First-principles data

PtSi (platinum silicide) (Pnma), lattice fixed to that of NiSi by PET-OMat-S (machine-learned potential) → lowest optical phonon at the zone centre (negative if imaginary) 79.11 cm⁻¹
NaNbO₃ (sodium niobate) (R3c) by PBEsol → mean electronic relative permittivity 5.418
LiSbS₂ (C2/c) by PBE (remark: doubtful: it includes the strain energy of another functional's geometry) → energy relative to the P-3m1 structure -54.08 meV/atom
SnGe₂S₃ (I4/mmm) by PBEsol → volume 21 Å³/atom
W₂MoSi₆ (C2/m), +1.5% biaxial strain parallel to (001) by PBEsol → volume 14 Å³/atom
HgSbS₂ (R3̄m) by PET-OMat-S (machine-learned potential) → formation energy -0.1 eV/atom
GeS (germanium monosulfide) (F4̄3m) by PBE → formation energy 0.0 eV/atom; vs expt.: GeS (Pnma): formation enthalpy -0.358 eV/atom (298 K)
Pb₆SnS₇ (R3̄) by PBE → volume 27 Å³/atom
CuGaSSe (Cc), +1.5% biaxial strain in (001), no Poisson relaxation by r²SCAN+rVV10 → computed smallest direct gap 0.539 eV; vs expt.: unstrained CuGaSSe (I-42d): optical gap 1.92 eV (absorption)
Fe₂Se₃O₉ (P6₃/m), +1.5% [0001] uniaxial strain by r2SCAN (remark: not the ground state) → volume 14 Å³/atom; vs expt.: unstrained Fe2Se3O9 (P63/m): volume 14.04 Å³/atom (293 K, diffraction)
B2 LuIr by MS2 → computed band gap 0.0 eV
OsCoSb4 (P2/m), +1% biaxial strain in the (001) plane by SevenNet-l3i5 (machine-learned potential) → volume 21 Å³/atom
AuCu₅I₆ (P3m1) by PBEsol → computed smallest direct gap 0.766 eV
In₄NAs₃ (Pmm2) by LDA → lattice constant a 4.054 Å, lattice constant b 8.225 Å, lattice constant c 5.697 Å, density 6.103 g/cm³, mean distance to the nearest neighbour 2.382 Å, shortest distance from As to its first shell of neighbours 2.560 Å
CSi₇ (Amm2), 1.5 GPa by PET-OMat-S (machine-learned potential) → volume 17 Å³/atom
YCdSn2 (Amm2) by PET-MAD-S 1.6 (machine-learned potential) → volume 27 Å³/atom
Pb₃CdSn₂S₆ (Cmmm) by PBEsol → formation energy -0.5 eV/atom
Ag6CSe (P-6m2), at 12 GPa by PET-OMat-S (machine-learned potential) → volume 16 Å³/atom
ScFeGe (P6̄2m), spin polarisation off by LDA (remark: doubtful: it includes the strain energy of another functional's geometry) → energy relative to the ferromagnetic start -82.98 meV per Fe atom
Hf2ZrTiSe8 (I-4) by SevenNet-l3i5 (machine-learned potential) (remark: without LO-TO splitting) → highest zone-center phonon frequency 262 cm-1
HgNiO2 (R-3m), on the lattice of CdNiO2 by LDA → density of states within about 0.4 eV of the Fermi level 0.580 states/eV per atom, largest spin moment on one atom 0.049 μB
ordered Ga₀.₅Al₀.₅N (R3̄m) by PBEsol → lattice constant a 2.925 Å, lattice constant c 14.33 Å, density 5.849 g/cm³, mean distance to the nearest neighbour 2.055 Å, shortest distance from Ga to its first shell of neighbours 2.098 Å, longest distance from Ga to its first shell of neighbours 2.098 Å
SrCaZrVO₆ (Pmmm) by PBEsol → density 4.885 g/cm³, mean distance to the nearest neighbour 2.103 Å, lattice constant a 3.993 Å, lattice constant b 5.578 Å, lattice constant c 5.585 Å, mean distance from the V site to its 6 nearest neighbours 1.927 Å
Mn₂BiCl (P3m1) by PBE (remark: doubtful: the gap is so narrow that the bands may be inverted) → hole mass (harmonic mean over directions) 0.485 m_e